DFT results

We ran PET-OMat-S (machine-learned potential) on zinc-blende FeN (F-43m) and found that its V/N is 9.4 Å^3/atom. When it is measured, the volume is 9.99 Å³/atom (diffraction).
When Ga₂BAl₃N₆ (P31m) is calculated with DFT (PBEsol), the V/N is 9.9 Å^3/atom.
When BaSrBiNbO₆ (I4̄) is calculated with DFT (PBEsol), the V/N is 15.0 Å^3/atom.
When ZrSiC2 (R3m) is calculated with DFT (PBE), the V/N is 13.4 Å^3/atom.
We ran PET-OMAD-S (machine-learned potential) on Mg₂Hg₂S₃Se (R3m) and found that its V/N is 24.7 Å^3/atom.
When V₂TaNbS₈ (Immm) is calculated with DFT (PBEsol), the V/N is 18.3 Å^3/atom.
We ran rigid-ion Morse (force field) on Al2O3 (R-3) and found that its V/N is 8.6 Å^3/atom. As measured, Al2O3 (R-3c) has a volume of 8.47 Å³/atom (diffraction).
We ran DFT (r2SCAN) on PbAl₂O₄ (Ama2) and found that its V/N is 14.2 Å^3/atom. When it is measured, the volume is 14.14 Å³/atom (diffraction).